Calculated properties

Co1 Fe3 Ni2 (#12), (0 1 0) face, 3.6 Å film by MEAM (force field) -> γ_surf 2.1 J/m²
Li2Sn5 (P4/mbm), (100) surface, 15.3 Å film by DFT-PBEsol -> workfunction 3.8 eV
rutile TiO2 (P42/mnm), (100) surface, 9.2 Å film by DFT-PBEsol -> mean nearest-neighbour distance 1.847 Å, vertical distance between the film's topmost and bottommost nuclei 8.805 Å, shortest interatomic distance d_min 1.828 Å
Mg2Ir5CoB2 (P4/mbm) by r2SCAN+rVV10 -> average DOS within approximately ±0.4 eV of the Fermi level 0.407 states/eV per atom, spin polarization ratio near the Fermi energy -26.69 %, largest atomic spin magnetic moment 2.245 Bohr magnetons
Ba3 O12 Sr1 Zr4 (#6) by rigid-ion Morse (force field) (remark: doubtful) -> polycrystalline transverse sound velocity 4.150 km/s, Debye temperature from elastic constants 561.0 K
Li2IrGa (F-43m) by SevenNet-0 (machine-learned potential) -> mean atomic volume 13 Å^3/atom [experiment: Li2IrGa (Fm-3m): volume 13.77 Å³/atom (diffraction)]
delta′-NbN (#194), Ta substitutional on Nb (Ta_{Nb}), 25% Ta by DFT-PBE -> average DOS within approximately ±0.4 eV of the Fermi level 0.198 states/eV per atom
C1 In2 N1 (#166), (112̄0) face, 5.0 Å film by DFT-PBE -> mean nearest-neighbour distance 2.302 Å, vertical distance between the film's topmost and bottommost nuclei 3.224 Å, shortest interatomic distance d_min 2.246 Å
Al1 Ga1 N2 (#156), (112̄0) face, 7.9 Å film by DFT-PBEsol -> CBM depth below vacuum 3.6 eV
As1 In3 Sb2 (#156), Ge substitutional on As (Ge_{As}), 1 in 4 by DFT-PBEsol -> a 4.502 Å, lattice constant c 11.09 Å, mean distance between the dopant and its 4 nearest neighbours 2.637 Å, volume change per atom -0.164 %
As1 In1, (110) slab, about 11 Å thick, with Sb for the outermost As by DFT-PBE -> CBM depth below vacuum 4.0 eV
As1 S1 Sb3 Se3 Te2 (#8), Si substitutional on Sb (Si_{Sb}) (next to 2 S, 2 Se and 1 Te), 1 in 9 by DFT (LDA) -> theoretical largest eigenvalue gap in the neighborhood of the Fermi level 0.337 eV, theoretical HOMO-LUMO gap 0.000 eV
Ir2P (Fm-3m), (111) surface, 16.1 Å film by WC (remark: doubtful: the k-mesh, or the interpolation on it, may be too coarse) -> average DOS within approximately ±0.2 eV of the Fermi level 0.325 states/eV per atom
O4 Ti1 W1 (#8) by PBE+rVV10L -> average DOS within approximately ±0.4 eV of the Fermi level 0.224 states/eV per atom
HfGeN2O (Cc), (010) surface, 12.5 Å film by DFT-PBE -> γ_surf 1.4 J/m²
As2 Ga1 In2 Sb1 (#156), (112̄0) face, 8.8 Å film by DFT-PBE -> CBM depth below vacuum 4.0 eV
GaAl2Sb3 (P3m1) by PET-MAD-S 1.6 (machine-learned potential) -> ΔE_f -0.3 eV/atom
MnPdGe (P-62m), (10-10) surface, 10.2 Å film by DFT-r2SCAN -> magnetic moment 1.3 Bohr magnetons per atom
Mo2 S3 Te1 (#8) by PBE+D3(BJ) -> mean atomic volume 19 Å^3/atom
Ga2 N5 Sc2 Y1 (#166), Cd substitutional on Ga (Cd_{Ga}), 1 in 6 by DFT-PBEsol -> a 3.215 Å, lattice constant c 37.85 Å, mean distance between the dopant and its 6 nearest neighbours 2.326 Å, volume change per atom 2.221 %
w-BN, (112̄0) face, 5.1 Å film by DFT-PBE -> CBM depth below vacuum 2.6 eV [experiment: BN (cubic, F-43m): electron affinity -0.3 eV]
Ag3 Sb1 (#25), Cd substitutional on Ag (Cd_{Ag}) (site 3 of 3), 16.7% Cd by PBE+D3(BJ) -> average DOS within approximately ±0.4 eV of the Fermi level 0.341 states/eV per atom
C54 TiSi₂ (#70) by DFT-PBE (remark: doubtful: it includes the strain energy of another functional's geometry) -> ΔE_f -0.6 eV/atom [experiment: formation enthalpy -170.9 kJ/mol (powder, high-temperature calorimetry)]
Cl1 I1 In8 La6 (#87) by r2SCAN+D4 -> theoretical band gap E_g 0.0 eV
Al1 O6 Sc1 Y2 (#148), neutral Y vacancy (V_{Y}), 40-atom cell, from the pure elements by DFT-PBEsol -> formation energy 12.3 eV
beta-tin Si by DFT-r2SCAN -> average DOS within approximately ±0.2 eV of the Fermi level 0.330 states/eV per atom, Fermi velocity averaged over the Fermi surface 13.15 10⁵ m/s
ZrTiN2 (C2/m) by DFT-r2SCAN -> average DOS within approximately ±0.4 eV of the Fermi level 0.391 states/eV per atom
wurtzite AlP, Sn substitutional on Al (Sn_{Al}), 1 in 18 by DFT-PBEsol (remark: doubtful) -> substitution energy 1.9 eV
Cd1 Se1 Te1 Zn1 (#160), neutral Cd vacancy (V_{Cd}), 28-atom cell, from the pure elements by PBE+D4 (remark: doubtful: it includes the strain energy of another functional's geometry) -> formation energy 3.1 eV
orthorhombic PdSi by DFT (LDA) -> ΔE_f -0.6 eV/atom [experiment: formation enthalpy -54 kJ/mol]
BiSbTe3 (P21/m), sheet, 1 layer by PBE+D3(BJ) -> cleavage energy E_cl 0.4 J/m²
4H-SnS2 (P63mc), sheet, 2 layers by PBE+D3(BJ) -> harmonic average of the effective mass of holes over crystal directions 0.464 m₀